DFT results

When delafossite ScCuO2 [R-3m] is calculated with DFT (r2SCAN) (remark: without LO-TO splitting), the highest Γ-point phonon frequency is 700 1/cm.
When HfZrZnN [C2/m] is calculated with DFT (r2SCAN), the calculated density is 9.274 g cm⁻³, the mean NN distance is 2.362 Å, the lattice parameter along the a axis is 13.73 Å, the cell length b is 3.270 Å, the cell parameter along the c axis is 5.606 Å and the conventional-cell β is 96.52 deg.
When D022 TaPt3 [I4/mmm] (keeping the VPt3 lattice) is calculated with AM05, the mean density of states in a window of roughly ±0.2 eV centred on E_F is 0.372 states/eV per atom and the average electron speed at the Fermi level is 5.551 10⁵ m/s.
When Ru3As2 [P-3m1] is calculated with optB88-vdW, the mean density of states in a window of roughly ±0.2 eV centred on E_F is 0.692 states/eV per atom.
When Ti3Sn [Pmmn] is calculated with DFT (r2SCAN), the mean density of states in a window of roughly ±0.2 eV centred on E_F is 1.031 states/eV per atom.
When Y5AlN6 [Cmmm] (keeping the Sc5AlN6 lattice) is calculated with DFT-PBEsol (remark: without LO-TO splitting), the highest Γ-point phonon frequency is 723 1/cm.
We ran HSEsol+SOC on TaNb3CN [Imm2] and found that its mean density of states in a window of roughly ±0.2 eV centred on E_F is 0.585 states/eV per atom.
When W4SiC3 [Fmm2] is calculated with AM05, the mean density of states in a window of roughly ±0.4 eV centred on E_F is 0.255 states/eV per atom.
We ran DFT-PBEsol on SnPbSi2O8 [C2/m] (remark: without LO-TO splitting) and found that its highest Γ-point phonon frequency is 795 1/cm.
We ran DFT-PBEsol on BiScF6 [R-3] (remark: without LO-TO splitting) and found that its highest Γ-point phonon frequency is 584 1/cm.
We ran hybrid DFT (HSE06) on Cd4STe3 [I-42m] and found that its effective mass of electrons is 0.11 m_e.
We ran DFT-PBEsol on ordered AgIn0.5Ga0.5Se0.5Te1.5 [P1] (P = 6 GPa) and found that its volume per atom is 25.2 Å³/atom.
We ran DFT (r2SCAN) on NbRh3Al2 [P4/mmm] and found that its volume per atom is 14.0 Å³/atom.
When YScIn2N4 [C2/m] (-1.2% isotropic strain within the (001) plane) is calculated with DFT (r2SCAN) (remark: without LO-TO splitting), the highest Γ-point phonon frequency is 603 1/cm.
When Cr8MgGa [P-1] is calculated with DFT-PBEsol, the mean density of states in a window of roughly ±0.4 eV centred on E_F is 0.799 states/eV per atom, the modulus of rigidity (Hill average) is 94.70 GPa, the VRH Young's modulus is 247.9 GPa, the highest Γ-point phonon frequency of the simulation cell is 407.4 1/cm, the ΔH_mix relative to Cr4Mg (I4/m) and Cr4Ga (I4/m) is -2.794 meV atom⁻¹ and the VRH Poisson's ratio is 0.309.
We ran rSCAN on Zr3SiO [Cmcm] (remark: doubtful: it includes the strain energy of another functional's geometry) and found that its E_f is -1.68 eV per atom.
When MgYCu2 [Fm-3m] is calculated with DFT (LDA) (remark: without LO-TO splitting), the highest Γ-point phonon frequency is 245 1/cm.
We ran PBE0 on Ba2TlNbO6 [Fm-3m] and found that its volume per atom is 14.8 Å³/atom.
When AlGaTe3 [Cmc2_1] is calculated with r²SCAN+rVV10, the E_f is -0.42 eV per atom.
When InSn [P4/mmm] is calculated with DFT (r2SCAN) (remark: doubtful), the average electron speed at the Fermi level is 10.82 10⁵ m/s.
When Ge2BiInTe5 [Cm] is calculated with DFT (LDA) (remark: doubtful: it includes the strain energy of another functional's geometry), the E_f is -0.07 eV per atom.
We ran DFT-PBEsol on ordered BeSn0.5Ge0.5P2 [I-4] and found that its volume per atom is 18.4 Å³/atom.
When rhombohedral boron nitride (P = 3 GPa) is calculated with sX-LDA, the calculated VBM–CBM gap is 4.86 eV. In experiments on BN (3-layer polytype, R3m) at ambient pressure, the optical gap is 5.95 eV (8 K, micro-photoluminescence).
We ran DFT (r2SCAN) on In4Ga2P5As [P3m1] and found that its effective mass of electrons is 0.08 m_e.
We ran DFT (r2SCAN) on LiAgB2Se4 [I-4] and found that its E_f is -0.40 eV per atom.
We ran OFR2 on Ba2ScHfO6 [Fm-3m] and found that its volume per atom is 14.4 Å³/atom.
We ran hybrid DFT (HSE06) on Zn5STe4 [I-4] and found that its frequency of the lowest Γ-point optical mode (negative values denote imaginary frequencies) is 66.55 1/cm.
When LuScCu2O4 [P-3m1] is calculated with MACE-MPA-0+D3(BJ) (machine-learned potential), the E_f is -2.54 eV per atom.
We ran DFT-PBEsol on Ga2AlN2P [P3m1] (+1% isotropic strain within the (11-20) plane) and found that its mean density of states in a window of roughly ±0.2 eV centred on E_F is 0.102 states/eV per atom, its unscreened plasma energy averaged over polarisation directions is 2.250 eV, its ρ × λ (directional average) is 50.06 10⁻¹⁶ Ω m², its E_strain is 2.473 meV atom⁻¹ and its ⟨σ_∥⟩ (tension positive) is 2.852 GPa.
When ScBiO3 [Cc] (+3% isotropic strain within the (100) plane) is calculated with PET-OMat-S (machine-learned potential), the E_strain is 12.63 meV atom⁻¹ and the ⟨σ_∥⟩ (tension positive) is 4.589 GPa.
When AuAg5 [P-62m] is calculated with DFT (r2SCAN), the electrical resistivity at 300 K is 2.7 μΩ·cm.
When GaBP2 [P-4m2] (under uniaxial strain of +1.6% in the [100] direction) is calculated with GW (G0W0 from HSE06), the calculated minimum vertical band gap is 1.593 eV.